First-principles data

1. tetragonal Na7O2Cl3 (I4/mmm): HSE06 hybrid DFT calculated smallest direct gap 3.58 eV
2. EuCr2B6 (Immm): DFT (PBE) cell volume per atom 9.3 Å3/atom
3. triclinic Cu2Cs7Cl11 (P-1), element: Cu: PBEsol+U+V (U and V by linear response) PBEsol+U+V max. site moment 0.58 μ_B
4. zavaritskite (BiOF) (P4/nmm): r²SCAN+rVV10 incompressibility 108 GPa
5. Re3OsN (P-6m2): r2SCAN meta-GGA cell volume per atom 12.6 Å3/atom
6. monoclinic Fe2KO3 (P21/m): r²SCAN+U formation enthalpy -1.60 eV per atom
7. RbCrF3 (P3121): r²SCAN+U calculated E_g 1.44 eV
8. LiGaSe2 (I-42d): HSE06 hybrid DFT magnetic moment per atom 0.00 Bohr magnetons per atom
9. monoclinic barium diazide (P21/m): HSE06 hybrid DFT calculated E_g 5.10 eV
10. tetragonal cobalt(IV) oxide (I-42d): r²SCAN+U+rVV10 cell volume per atom 17.1 Å3/atom; vs experimental value: CoO2 (Cm): volume 10.12 Å³/atom (diffraction)
11. orthorhombic NpCoAc2O7 (Imma): r2SCAN meta-GGA mass density 8.65 g/cc, formation energy with respect to competing phases 136 meV/atom, energy of cohesion 6.24 eV per atom
12. monoclinic WAgF8 (P21): r²SCAN+U mass density 5.22 g/cc, formation energy with respect to competing phases 65 meV/atom